- CsPbSnF5 (Fmmm): DFT (LDA) average electron effective mass 0.60 m_0
- NbVO5 (Pmn2_1), ε = -3% along [010], all other strain components zero: DFT-PBE E(ε) − E(0) 5.103 meV per atom, uniaxial stress σ (positive in tension) -4.028 GPa
- MgTaInC (P-6m2): SevenNet-l3i5 (machine-learned potential) bulk modulus B 97 GPa
- InAlNSb (P3m1), -2% uniaxial deformation along [0001]: DFT-PBE (remark: doubtful) E(ε) − E(0) 2.912 meV per atom
- NbW2MoS8 (Pmm2), +2% biaxial strain in the (010) plane: r2SCAN+D3(BJ) cell volume per atom 18.8 Å3/atom
- wurtzite zinc sulfide: PW91 directional harmonic mean hole mass ⟨1/m_h*⟩⁻¹ 0.438 m_0 [experiment: hole mass 0.49 m_e (in the basal plane, top)]
- GeSi3 (R3m), -1% (0001) biaxial strain: GFN1-xTB (tight binding) E(ε) − E(0) 2.508 meV per atom, ⟨σ_∥⟩ (tension positive) -1.802 GPa
- Hf2Ni (I4/mcm): SevenNet-0 (machine-learned potential) enthalpy of formation -0.36 eV per atom
- YScBN3 (Imm2): DFT-r2SCAN (remark: doubtful) directional harmonic mean hole mass ⟨1/m_h*⟩⁻¹ 0.689 m_0
- CdZnSeTe (P3m1), -1% (0001) biaxial strain: DFT-PBE E(ε) − E(0) 1.427 meV per atom, ⟨σ_∥⟩ (tension positive) -0.789 GPa
- Sc3Ga2AlN6 (Cm): SevenNet-l3i5+D3(BJ) (machine-learned potential) lowest optical-branch frequency at the BZ center (negative for an imaginary mode) 113.4 1/cm
- tetragonal Ruddlesden-Popper Sr3Hf2O7, +2% uniaxial deformation along [110]: SevenNet-l3i5 (machine-learned potential) cell volume per atom 15.1 Å3/atom
- BaHfNi4Al6 (P6/mmm), -2.4% (0001) biaxial strain: SevenNet-0 (machine-learned potential) E(ε) − E(0) 12.68 meV per atom, ⟨σ_∥⟩ (tension positive) -5.480 GPa
- InGaPAs (R3m): PBE+D3(BJ) enthalpy of formation -0.25 eV per atom
- TiO2 (titanium dioxide) (P4_2/nmc): SevenNet-l3i5 (machine-learned potential) enthalpy of formation -2.92 eV per atom [experiment: TiO2 (phase not stated): formation enthalpy -944.7 kJ/mol (298 K)]
- MgFeO3 (R-3), +1% biaxial strain in the (0001) plane: DFT-PBE total magnetic moment per atom 0.40 μ_B/atom
- B1 indium nitride, -1.5% (001) biaxial strain: GFN1-xTB (tight binding) (remark: without LO-TO splitting) highest optical phonon frequency at Γ 285 1/cm [experiment: InN (F-43m): highest zone-centre phonon 457 cm⁻¹ (film, Raman scattering)]
- VRh2Sn (I4/mmm), -0.5% (001) biaxial strain: DFT-r2SCAN density of states N(E) averaged over approximately E_F ± 0.2 eV 0.698 states/eV per atom, ⟨v_F⟩ 3.086 10⁵ m/s, spin polarization around the Fermi energy 59.16 %, largest local magnetic moment (spin contribution) 1.681 μ_B, E(ε) − E(0) 0.634 meV per atom, ⟨σ_∥⟩ (tension positive) -1.192 GPa
- 1T-titanium disulfide, +2% (0001) biaxial strain: r2SCAN+rVV10 unit-cell parameter a 3.480 Å, lattice parameter c 5.670 Å, ρ 3.127 g/cm³, mean nearest-neighbour distance 2.437 Å, shortest S nearest-neighbour distance 2.437 Å, distance from S to its farthest first-shell neighbor 2.437 Å [experiment: unstrained TiS2 (P-3m1): a = 3.407, c = 5.689 Å; unstrained TiS2 (hexagonal, P-3m1): density 3.22 g/cm³]
- PdPtTe2 (Pmmm), +3% uniaxial deformation along [001]: DFT-PBE density of states N(E) averaged over approximately E_F ± 0.2 eV 0.236 states/eV per atom, ⟨v_F⟩ 4.525 10⁵ m/s, E(ε) − E(0) 4.525 meV per atom, uniaxial stress σ (positive in tension) 1.695 GPa
- delta′-LiAl3 (Pm-3m): DFT-PBEsol density of states N(E) averaged over approximately E_F ± 0.2 eV 0.315 states/eV per atom, ⟨v_F⟩ 11.95 10⁵ m/s
- cubic perovskite potassium nickel trifluoride, +1.5% (001) biaxial strain: DFT-PBE (remark: not the ground state) largest local magnetic moment (spin contribution) 1.677 μ_B, E(ε) − E(0) 2.659 meV per atom, ⟨σ_∥⟩ (tension positive) 2.094 GPa [experiment: unstrained KNiF3 (perovskite, Pm-3m): ordered moment 1.9 μB (for Ni, neutron diffraction)]
- W2Re2SSe7 (Pm): r2SCAN+D3(BJ) enthalpy of formation -0.43 eV per atom
- HfSnSi2O8 (I-4m2), -1% biaxial strain in the (110) plane: SevenNet-l3i5 (machine-learned potential) E(ε) − E(0) 2.104 meV per atom, ⟨σ_∥⟩ (tension positive) -3.083 GPa
- YAu2Si2 (I4/mmm): RPBE (remark: doubtful: it includes the strain energy of another functional's geometry) enthalpy of formation -0.53 eV per atom
- AlB2As3 (P-3m1), at 1.5 GPa: PBE+D3(BJ) unit-cell parameter a 3.344 Å, lattice parameter c 19.58 Å, ρ 4.788 g/cm³, mean nearest-neighbour distance 2.074 Å, shortest Al nearest-neighbour distance 2.108 Å, distance from Al to its farthest first-shell neighbor 2.108 Å
- NbSnS2Se2 (P3m1): optB88-vdW calculated band-gap energy 0.00 eV
- LaGa2 (P6/mmm), -1.5% (0001) biaxial strain: PET-OMat-S (machine-learned potential) cell volume per atom 23.7 Å3/atom [experiment: unstrained LaGa2 (P6/mmm): volume 23.79 Å³/atom (diffraction)]
- GaAlB3N5 (R3m): PET-OMat-S (machine-learned potential) cell volume per atom 8.0 Å3/atom
- stishovite (silica) (P4_2/mnm): HSE06@PBE calculated lowest direct bandgap 7.516 eV [experiment: optical gap 8.75 eV (single crystal, 290 K, optical absorption threshold)]
- w-boron nitride (P6_3mc), +3% (0001) biaxial strain: DFT-PBE E(ε) − E(0) 32.25 meV per atom, ⟨σ_∥⟩ (tension positive) 27.38 GPa
- Ag5CuSn2 (Pm), +0.8% (001) biaxial strain: DFT-r2SCAN distance from Ag to its farthest first-shell neighbor 3.064 Å, strain component in the direction normal to (001) -1.086 %